Computed values

r²SCAN predicts that AlPb2NbO6 (Pmm2) (on the lattice of ScPb2NbO6) has a hole mass (harmonic mean over directions) of 0.721 m_e.
LDA predicts that InBSb<sub>2</sub> (P3m1, trigonal) has a volume of 24.4 Å³/atom.
r²SCAN+D3(BJ) gives ordered W<sub>0.75</sub>Mo<sub>0.25</sub>S<sub>1.5</sub>Te<sub>0.5</sub> (Pm, monoclinic) a volume of 20.0 Å³/atom.
GFN1-xTB (tight binding) gives NbMoS<sub>4</sub> (P-6m2, hexagonal) (remark: doubtful: it relaxed to a cell whose proportions differ from the given one's by over 8%) a volume of 16.6 Å³/atom.
rev-vdW-DF2 predicts that SnZnO<sub>2</sub> (P4mm, tetragonal) has an elastic constant C11 of 92.06 GPa, an elastic constant C12 of 84.70 GPa, an elastic constant C13 of 7.76 GPa, an elastic constant C33 of 17.06 GPa and an elastic constant C44 of -4.77 GPa.
PBEsol predicts that Ni<sub>2</sub>AgCu<sub>3</sub> (Pm, monoclinic) has a shortest distance from Cu to its first shell of neighbours of 2.457 Å and a longest distance from Cu to its first shell of neighbours of 2.690 Å.
PBE+rVV10L predicts that ordered NbS<sub>0.5</sub>Se<sub>1.5</sub> (P3m1, trigonal) has a density of states within about 0.2 eV of the Fermi level of 0.913 states/eV per atom.
PBEsol gives MnP-type PdGe (Pnma) (+2% biaxial strain in the (010) plane) a lattice constant a of 5.823 Å, a lattice constant b of 3.455 Å, a lattice constant c of 6.323 Å, a density of 9.349 g/cm³, a mean distance to the nearest neighbour of 2.496 Å and a shortest distance from Pd to its first shell of neighbours of 2.496 Å. Experimentally, PdGe (Pnma) has a = 5.8, b = 3.5 Å (powder, X-ray diffraction, on the paper's own axes).